Computed values

rhombohedral ZnSiN$_2$ [R$\bar{3}$m, rhombohedral] / PBEsol on HSE06 bands with spin–orbit coupling (remark: doubtful) / direction-averaged μ$_e$ at 300 K: 141.5 cm²/Vs / electron mobility in the ab plane at 300 K: 137.2 cm²/Vs / mobility of electrons parallel to the c axis at T = 300 K: 150.1 cm²/Vs / mean electron mobility in the plane of strain at 300 K: 143.7 cm²/Vs / electron mobility μ$_⊥$ (perpendicular to the strained plane, T = 300 K): 137.2 cm²/Vs / 300 K hole mobility μ$_p$, avg. over crystal directions: 57.96 cm²/Vs
trigonal B$_3$As$_2$Sb [P3m1, trigonal] / PBEsol on HSE06 bands with spin–orbit coupling / direction-averaged μ$_e$ at 300 K: 837.9 cm²/Vs / electron mobility in the ab plane at 300 K: 848.5 cm²/Vs / mobility of electrons parallel to the c axis at T = 300 K: 816.7 cm²/Vs / 300 K hole mobility μ$_p$, avg. over crystal directions: 2770 cm²/Vs / mobility of holes parallel to the basal plane at T = 300 K: 3680 cm²/Vs / c-axis μ$_p$ at 300 K: 951.2 cm²/Vs
antifluorite Li$_2$Te [Fm$\bar{3}$m, cubic], -1.2% uniaxial strain parallel to [111] / PBEsol on HSE06 bands with spin–orbit coupling / direction-averaged μ$_e$ at 300 K: 126.9 cm²/Vs / longitudinal electron mobility (parallel to stress, 300 K): 128.2 cm²/Vs / mean electron mobility transverse to the applied stress at 300 K: 126.2 cm²/Vs / 300 K hole mobility μ$_p$, avg. over crystal directions: 55.46 cm²/Vs / hole mobility along the stress direction at 300 K: 82.96 cm²/Vs / average μ$_h$ normal to the stress axis at 300 K: 41.70 cm²/Vs
SrAlGeH [P3m1], -1% biaxial strain in the (0001) plane / PBEsol on HSE06 bands with spin–orbit coupling / direction-averaged μ$_e$ at 300 K: 156.4 cm²/Vs / mean electron mobility in the plane of strain at 300 K: 213.4 cm²/Vs / electron mobility μ$_⊥$ (perpendicular to the strained plane, T = 300 K): 42.50 cm²/Vs / 300 K hole mobility μ$_p$, avg. over crystal directions: 223.7 cm²/Vs / μ$_h$ (strain-plane average, 300 K): 260.6 cm²/Vs / mobility of holes along the normal to the strained plane at T = 300 K: 150.0 cm²/Vs
rhombohedral BeZnSeTe [R3m, rhombohedral], (0001) in-plane biaxial strain of -2% / PBEsol on HSE06 bands with spin–orbit coupling / direction-averaged μ$_e$ at 300 K: 913.5 cm²/Vs / mean electron mobility in the plane of strain at 300 K: 879.7 cm²/Vs / electron mobility μ$_⊥$ (perpendicular to the strained plane, T = 300 K): 981.1 cm²/Vs / 300 K hole mobility μ$_p$, avg. over crystal directions: 293.9 cm²/Vs / μ$_h$ (strain-plane average, 300 K): 387.3 cm²/Vs / mobility of holes along the normal to the strained plane at T = 300 K: 107.2 cm²/Vs
wurtzite SiC, (0001) in-plane biaxial strain of +3% / PBEsol on HSE06 bands with spin–orbit coupling / direction-averaged μ$_e$ at 300 K: 605.9 cm²/Vs / electron mobility μ$_⊥$ (perpendicular to the strained plane, T = 300 K): 255.9 cm²/Vs [measured: unstrained SiC (4-layer polytype, P63mc): electron mobility = 900 cm²/(V s) (300 K, handbook's upper value for pure samples)]
tetragonal rutile SnO$_2$, (001) in-plane biaxial strain of +1.5% / PBEsol on HSE06 bands with spin–orbit coupling / direction-averaged μ$_e$ at 300 K: 348.3 cm²/Vs / mean electron mobility in the plane of strain at 300 K: 299.4 cm²/Vs / electron mobility μ$_⊥$ (perpendicular to the strained plane, T = 300 K): 445.9 cm²/Vs [measured: unstrained SnO2 (P42/mnm): electron mobility = 260 cm²/(V s) (approximate)]
wurtzite BP, +3% uniaxial strain parallel to [0001] / PBEsol on HSE06 bands with spin–orbit coupling (remark: doubtful) / direction-averaged μ$_e$ at 300 K: 3050 cm²/Vs / longitudinal electron mobility (parallel to stress, 300 K): 4133 cm²/Vs / mean electron mobility transverse to the applied stress at 300 K: 2508 cm²/Vs / 300 K hole mobility μ$_p$, avg. over crystal directions: 1874 cm²/Vs / hole mobility along the stress direction at 300 K: 1452 cm²/Vs / average μ$_h$ normal to the stress axis at 300 K: 2086 cm²/Vs [measured: unstrained BP (F-43m): hole mobility = 70 cm²/(V s) (300 K); unstrained BP (zincblende, F-43m): electron mobility = 120 cm²/(V s)]